{"formula": "beta-copper mercury iodide", "case": "-3% uniaxial strain along [001]", "xc": "MACE-MPA-0+D3(BJ) (machine-learned potential)", "remark": "without LO-TO splitting", "highest zone-center phonon [cm-1]": 135}
{"formula": "omega-zirconium", "sg": "P6/mmm", "xc": "HSE06", "remark": "without LO-TO splitting", "highest zone-center phonon [cm-1]": 166}
{"formula": "Al2B3As3Sb2", "sg": "Imm2", "case": "at 4 GPa", "xc": "r2SCAN", "remark": "without LO-TO splitting", "highest zone-center phonon [cm-1]": 625}
{"formula": "Ag4Cl3Br", "sg": "I-42m", "case": "+0.75% uniaxial strain along [001]", "xc": "r2SCAN", "remark": "without LO-TO splitting", "highest zone-center phonon [cm-1]": 196}
{"formula": "Ge6STe5", "sg": "P-3m1", "xc": "r2SCAN", "remark": "without LO-TO splitting", "highest zone-center phonon [cm-1]": 200}
{"formula": "Pb5SSe2Te2", "sg": "R3m", "xc": "r2SCAN", "remark": "without LO-TO splitting", "highest zone-center phonon [cm-1]": 196}
{"formula": "chalcopyrite copper gallium disulfide", "xc": "BEEF-vdW", "remark": "without LO-TO splitting", "highest zone-center phonon [cm-1]": 337, "measured": "highest zone-centre phonon 372 cm⁻¹ (chalcopyrite, Raman spectroscopy)"}
{"formula": "Y2IrAgC", "sg": "P4/mmm", "xc": "PET-OMat-S (machine-learned potential)", "remark": "without LO-TO splitting", "highest zone-center phonon [cm-1]": 836}